| Formula | Space group | experiment | Method | Energy of formation [eV/atom] |
|---|---|---|---|---|
| Ir3Ge7-type Mo3Sb7 | - | - | r²SCAN | 0.00 |
| GaPSe2S2 | C2 | - | r2SCAN+rVV10 | -0.43 |
| MgSnAsP | I212121 | - | r2SCAN+rVV10 | -0.40 |
| Fe4CoAl2 | I4/mmm | - | r²SCAN | -0.21 |
| Os2AuBe3 | P4/mmm | - | r²SCAN | -0.11 |
| GaAlI4 | Pnna | - | HSE06 | -0.68 |
| LuInO3 | Ibca | - | PBE0 | -2.65 |
| 2H-SnS2 | - | formation enthalpy -36.7 kcal/mol (berndtite) | r2SCAN+rVV10 | -0.52 |
| ScV2O6 | P21/c | - | r2SCAN+U | -2.81 |
| KSrVO4 | P212121 | - | r2SCAN+rVV10 | -2.93 |
| Sr2AlO3F | P4/nmm | - | r²SCAN | -3.43 |
| Sc5CN4 | I4/m | - | r²SCAN | -1.76 |
| MgSnBi2 | I-42d | - | r2SCAN+rVV10 | -0.03 |
| CaHgZn2S4 | I-42m | - | r²SCAN | -1.04 |
| Ca3CdO4 | Cmmm | - | r2SCAN+rVV10 | -2.80 |
| AgTeO3 | P21/m | - | r2SCANh | -0.79 |
| C14 ZrAl2 | P63/mmc | formation enthalpy -169 kJ/mol, or -0.584 eV per atom (give or take 0.023, at 298 K, by solution calorimetry) | revTPSS | -0.57 |
| CuMg3O4 | Pm-3m | - | HSE06 | -2.22 |
| Ag2CdSnTe4 | I-4 | - | r²SCAN | -0.27 |
| Sc2NH | P3m1 | - | r2SCAN+rVV10 | -1.37 |
| delafossite YCuO2 | R-3m | - | HSE06 | -2.53 |
| NdCu4Hg | F-43m | - | PBEsol | -0.22 |
| Ba2Zr7O16 | R-3 | - | r²SCAN | -3.65 |
| SrCoF5 | P21/c | - | r2SCAN+U | -3.07 |